First-principles data

DFT-r2SCAN run on zinc lead mercury selenide ZnPbHg6Se8 (Pm) (remark: doubtful: the gap is so narrow that the bands may be crossed or inverted) finished: theoretical smallest direct gap = 0.538 eV
DFT-HSE06 run on P3Cl14Br (I4/m) finished: theoretical smallest direct gap = 2.891 eV
DFT-r2SCAN run on Mg2CdZnO4 (P3m1), +1.2% biaxial strain in the (0001) plane finished: theoretical smallest direct gap = 1.267 eV
DFT-HSE06 run on lithium bromide LiBr (P63mc), at 3 GPa finished: theoretical smallest direct gap = 6.330 eV [observed: LiBr (Fm-3m) at ambient pressure: band gap 7.6 eV]
DFT-HSE06 run on 2H-SrNiO3, +2.4% biaxial strain in the (11-20) plane, other dimensions held finished: theoretical smallest direct gap = 3.276 eV, energy relative to the unstrained cell = 11.21 meV/atom, mean in-plane stress, positive in tension = 5.965 GPa
r2SCAN-L run on SiNH6F (R3m), at 2 GPa finished: theoretical smallest direct gap = 5.144 eV
DFT (LDA) run on A-type Y2O3 (P-3m1), -3% uniaxial strain along [11-20] finished: theoretical smallest direct gap = 4.399 eV [observed: unstrained Y2O3 (cubic, Ia-3): band gap 5.6 eV]
DFT-PBEsol run on AgInGeS4 (I-4) finished: theoretical smallest direct gap = 1.563 eV
DFT-PBEsol run on Bi2Sb2STe5, two-dimensional (2D) nanosheet finished: theoretical smallest direct gap = 0.952 eV
DD-RSH-CAM run on orthorhombic ZnSiN2 (Pna21), +5.4% shear strain between [100] and [010] finished: theoretical smallest direct gap = 5.711 eV, median energy of the optical transitions = 11.34 eV
HSE06+D3 run on CFN (Pmmn), at 1.5 GPa finished: theoretical smallest direct gap = 7.067 eV, hole mass (harmonic mean over directions) = 1.730 m_e
r2SCAN+rVV10 run on C10H18 (P21/c), at 1.5 GPa finished: theoretical smallest direct gap = 6.711 eV
N12-SX run on C5H4N2O3Se2 (P-1) finished: theoretical smallest direct gap = 3.186 eV
rVV10 run on Kr (P63/mmc) finished: theoretical smallest direct gap = 6.751 eV [observed: Kr (solid, Fm-3m): band gap 11.7 eV (20 K, optical absorption)]
DFT-HSE06 run on KRbCd2Ir2Cl12 (C2), +2% uniaxial strain along [100], other dimensions held finished: theoretical smallest direct gap = 3.825 eV
DD-r2SCANH run on cubic KNbO3, at 8 GPa finished: theoretical smallest direct gap = 4.124 eV